C5H5NO (P41212): calculated and measured properties

Lattice constant c: calculated: HSE06+D3 13.8 Å | experiment: 13.514 Å (295 K, diffraction); 13.334 Å (295 K, diffraction)
Volume: calculated: rVV10 9.043 Å³/atom; HSE06+D3 9.299 Å³/atom; r2SCAN+D3(BJ) 8.982 Å³/atom | experiment: 9.12 Å³/atom (295 K, diffraction); 9.10 Å³/atom (295 K, diffraction); 8.73 Å³/atom (295 K, diffraction); 8.40 Å³/atom (295 K, diffraction)
Lattice constant a: calculated: HSE06+D3 5.688 Å | experiment: 5.663 Å (295 K, diffraction)